DFT results

TaMoRu3Co3 (P-4m2, No. 115), under +0.75% shear between [100] and [001]
functional: TPSS
calculated band gap: 0.0 eV

O1-nickel(IV) oxide (P-3m1, No. 164)
functional: HSE06+D3
calculated band gap: 2.7 eV

NaSrGeNbO6 (F-43m)
functional: PBEsol+U
calculated band gap: 3.0 eV

Cr7Ge (Pm-3, No. 200), (111) biaxial strain, ε = +1%
functional: mBEEF
calculated band gap: 0.0 eV

powellite (calcium molybdenum oxide), (100) biaxial strain, ε∥ = +1.6%, ε⊥ = 0
functional: HSE06
calculated band gap: 5.1 eV
lab value: unstrained CaMoO4 (I41/a): band gap 4.76 eV (single crystal, optical absorption edge)

C32H22CuN8O4S4 (P1), at 4 GPa
functional: HSE06+D3(BJ)
remark: doubtful: the cell isn't fully relaxed
calculated band gap: 1.6 eV

ordered Mg0.5Cd0.5Se (P-6m2, No. 187)
functional: HSE03
calculated band gap: 1.0 eV

higher manganese silicide Mn4Si7
functional: HSE06
calculated band gap: 1.5 eV
lab value: band gap 0.6 eV (from intrinsic conduction above 500 C, compositions MnSi1.73 to MnSi1.75)

Pd4In3Sn3 (P2/m, No. 10)
functional: r²SCAN+D3(BJ)
calculated band gap: 0.0 eV

Pd5Cu3 (P63/mcm)
functional: HSE06
calculated band gap: 0.0 eV

yttrium hypocarbide (Y2C) (R-3m, No. 166)
functional: PBEsol+SOC
calculated band gap: 0.0 eV
lab value: band gap 0 eV (metallic, no gap)

NaLi2Rh3S6 (R-3), -0.8% uniaxial strain along [0001]
functional: DSH
calculated band gap: 2.4 eV